fcc Co by r2SCAN+rVV10 -> volume per atom 10.7 Å³/atom; vs experiment: volume = 11.17 Å³/atom (diffraction)
Zn3S2Te in P3m1, +1% biaxial strain in the (0001) plane by PET-OMAD-S (machine-learned potential) -> volume per atom 22.3 Å³/atom
Ge3C in P-4m2 by GFN1-xTB (tight binding) -> volume per atom 18.3 Å³/atom
diamond-cubic Ge in Fd-3m by GFN1-xTB (tight binding) -> volume per atom 24.4 Å³/atom; vs experiment: volume = 22.63 Å³/atom (298 K, diffraction)
AlGaSb2 in P3m1 by PET-OMAD-S (machine-learned potential) -> volume per atom 28.8 Å³/atom
Ba3ZrHf2O9 in P-3m1 by PW91 -> volume per atom 14.9 Å³/atom
SnGe3Se4 in Pm, -0.75% uniaxial strain along [010] by LDA -> volume per atom 22.3 Å³/atom
SrMg2As2 in P-3m1 by LDA -> volume per atom 23.9 Å³/atom
wurtzite SiC, +0.75% biaxial strain in the (0001) plane by LDA -> volume per atom 10.4 Å³/atom; vs experiment: unstrained SiC (P63mc): volume = 10.34 Å³/atom (diffraction)
Ir in Im-3m by LAK (remark: doubtful) -> volume per atom 15.7 Å³/atom; vs experiment: Ir (Fm-3m): volume = 14.15 Å³/atom (diffraction)
SnCdO2 in I4mm by PBE -> volume per atom 18.9 Å³/atom
Ti6GaPb in P-6m2, at 8 GPa by PBE -> volume per atom 16.5 Å³/atom
Li2BiNbO6 in R-3, -0.5% biaxial strain in the (0001) plane by PET-MAD-S 1.6 (machine-learned potential) -> volume per atom 11.1 Å³/atom
Ag6SnBi in Pmm2 by PBE -> volume per atom 20.3 Å³/atom
Cu2SnGeO4 in Cm by LDA (remark: doubtful: it relaxed to a cell whose proportions differ from the given one's by over 8%) -> volume per atom 13.7 Å³/atom
SrPbTi2O6 in P4/mmm by LAK -> volume per atom 12.4 Å³/atom